DFT results

1. SnZr2PbO8 (#35): SevenNet-0+D3(BJ) (machine-learned potential) heat of formation -2.34 eV per atom
2. WSSe (#160), atomically thin sheet, 2 layers: HSE06@PBE (remark: doubtful) E_vac − E_CBM 4.41 eV
3. NiWO4 (P2/c), (001) surface, 7.4 Å film: LAK E_vac − E_CBM 6.08 eV
4. ZnHgSSe (#156), (11-20) facet, 10.1 Å film: MACE-MPA-0 (machine-learned potential) E_surf 0.13 J/m^2
5. AlScLa2O6 (#148), (11-20) facet, 5.6 Å film: DFT-PBEsol average nearest-neighbour interatomic distance 1.979 Å, film thickness t from the outermost nuclear positions 4.755 Å, minimum distance between any two atoms 1.836 Å
6. Na2Sn5Bi (I4/mmm): DFT-PBEsol heat of formation -0.15 eV per atom
7. NiCoTi2Si2 (#31): DFT-PBE DOS within ~0.4 eV of E_F 0.709 states/eV per atom
8. ordered Sn0.25Si0.25Ge0.5 (#160), (11-20) facet, 8.2 Å film, hydrogen-capped: DFT-PBEsol E_vac − E_CBM 3.51 eV
9. δ-gallium monoselenide (#186): r2SCAN+D3(BJ)-ATM volume 24.8 Å³/atom [experimental value: volume = 24.41 Å³/atom (diffraction)]
10. AlGaIn2O6 (#187), point defect V_In^{×}, 30-atom cell: AM05 M_tot per cell 3 μ_B, highest spin magnetic moment among all atomic sites 0.337 μ_B
11. ordered Mg0.75Zn0.25O (#123), (110) facet, 8.5 Å film: MACE-MPA-0 (machine-learned potential) E_surf 0.70 J/m^2
12. BiNb6Sb (#200), point defect In_Sb, 1 in 4: DFT-r2SCAN DOS within ~0.4 eV of E_F 0.826 states/eV per atom
13. CsCl-type GaNi, point defect V_Ga^{×}, 32-atom cell: r2SCAN+SOC DOS within ~0.4 eV of E_F 0.468 states/eV per atom
14. Ta2NbC3 (Immm), (001) surface, 9.5 Å film: RPBE work function 3.65 eV
15. Al3Pt2 (#164), point defect Ga_Al (11-fold site), 1 in 18: DFT-PBEsol substitution energy E_sub 0.61 eV
16. Ge2SbAsTe5 (P3m1), In substituting for Ge (site 2 of 2), 1 in 8: DFT (LDA) calculated energy gap between occupied and unoccupied states 0.000 eV
17. Zn2CdMgO4 (#8), (010) facet, 6.7 Å film: HSE06@PBE E_vac − E_CBM 4.12 eV
18. Al3ScC3 (#194), point defect V_Sc^{×}, 56-atom cell, from the pure elements: DFT-PBE (remark: doubtful) formation energy E_f 6.36 eV
19. ZrMg (#166), (11-20) facet, 9.1 Å film: DFT-r2SCAN work function 3.33 eV
20. Ti3Sr2BaO9 (#123), point defect O_i^{×}, 30-atom cell: DFT-HSE06 M_tot per cell 2 μ_B
21. AuAg (Pmmn), (010) surface, 6.1 Å film: DFT-PBE DOS within ~0.2 eV of E_F 0.351 states/eV per atom
22. Ga8ZnPt, (010) slab, about 12 Å thick (on the ordered crystal's own axes): DFT-PBE cell length a 5.677 Å, b 5.711 Å, average nearest-neighbour interatomic distance 2.570 Å, thickness d from the bottommost to the topmost atom 8.727 Å
23. NbTaSe3 (#11): RPBE (remark: doubtful: it includes the strain energy of another functional's geometry) heat of formation -0.71 eV per atom
24. CrCo2Si (Fm-3m), (110) surface, 7.9 Å film: DFT-PBEsol DOS within ~0.2 eV of E_F 1.012 states/eV per atom, spin polarisation in the vicinity of the Fermi level 60.46 %, highest spin magnetic moment among all atomic sites 2.563 μ_B